Computed values

compound; symmetry; case; observed; functional; result
orthorhombic CdHg₂SeTe₂; No. 36; -; -; HSE12s; calculated band gap 0.5 eV
NbCuSe2; P63mc; neutral Nb vacancy, 32-atom cell; -; r2SCAN; "mean outward shift of the defect site's first shell of neighbours -0.041 Å; largest shift of a host atom 0.329 Å"
Sr2Pd2Ag; P4/mbm; -; -; SevenNet-l3i5 (machine-learned potential); "elastic constant C44 23.89 GPa; Poisson's ratio (Hill average) 0.336; longitudinal speed of sound in a polycrystal 3.380 km/s; transverse speed of sound in a polycrystal 1.680 km/s; elastic Debye temperature 190.2 K"
W2SeTe3; Pmc21; sheet, 2 layers; -; r2SCAN+rVV10; cleavage energy 0.4 J/m²
ScCu8Sn3; P3m1; neutral Sn-on-Cu antisite (site 2 of 4), 36-atom cell; -; PBEsol; density of states within about 0.4 eV of the Fermi level 0.369 states/eV per atom
orthorhombic HgSe; No. 31; (100) surface plane, 15.8 Å film; bulk HgSe (F-43m): band gap = 0.0 eV (zero-gap material); r2SCAN; calculated band gap 0.5 eV
rhombohedral IrTe₆I₃; No. 167; Fe on the Ir site, 1 in 4; -; r2SCAN+rVV10; "lattice constant a 15.51 Å; lattice constant c 9.969 Å; mean distance from the doped site to its 6 nearest neighbours 2.674 Å; change in volume per atom -0.228 %"
trigonal Hf₃Co₂Cu₃; No. 157; Rh on the Co site, 1 in 6; -; r2SCAN; "lattice constant a 6.670 Å; lattice constant c 3.206 Å; mean distance from the doped site to its 9 nearest neighbours 2.670 Å; change in volume per atom 1.563 %"
tetragonal CaPb₄S₅; No. 87; neutral Ca on the Pb site, 40-atom cell, from the pure elements; -; PBEsol; formation energy -3.2 eV
tetragonal TaNb₄Mn₅; No. 123; (110) surface plane, 8.6 Å film; -; r2SCAN; net magnetic moment 0.5 μB per atom
Mg2Zn3O5; C2; -; -; HSE06; mean distance from O to its 4 nearest neighbours 1.976 Å
scheelite-type CaMoO4; I41/a; -; band gap = 3.79 eV (tetragonal scheelite, powder, UV-vis diffuse reflectance); HSE06@PBE; calculated band gap 5.2 eV
tetragonal LaCuAlSi₂; No. 119; (100) surface plane, 8.1 Å film; -; PBEsol; work function 3.8 eV
tetragonal VRh₆Al; No. 123; Cu on the Rh site (site 2 of 2), 1 in 24; -; r2SCAN; "lattice constant a 5.341 Å; lattice constant c 3.781 Å; mean distance from the doped site to its 12 nearest neighbours 2.666 Å; change in volume per atom -0.399 %"
Ta3Ti2C5; R-3m; -; -; r2SCAN+SOC; density of states within about 0.4 eV of the Fermi level 0.280 states/eV per atom
tetragonal Pb₄S₂SeTe; No. 99; -; -; PET-OMat-S (machine-learned potential); volume 30 Å³ per atom